Simulation summary

ZnSnO3 in R32 by GGA-PBEsol => calculated direct band gap 1.253 eV; vs observed: ZnSnO3 (R-3): optical gap 3.7 eV (at an unstated temperature, by optical absorption)